Formula & Space group & System & Theory & Remark & Result & experimental value \\
\hline
(0001)-oriented VSn$_{2}$ surface & P6$_{4}$22 & 12.1 Å film & PBEsol+DMFT & - & largest lasting moment of a d shell in the paramagnet 2.918 μB; largest instantaneous moment of a d shell 3.256 μB & - \\
tetragonal InTe & I4/mcm & - & r²SCANh & doubtful & calculated widest gap near the Fermi level 0.543 eV; calculated gap between filled and empty levels 0.543 eV & band gap = 0.4 eV (tetragonal TlSe-type, 77 K, scanning tunnelling spectroscopy) \\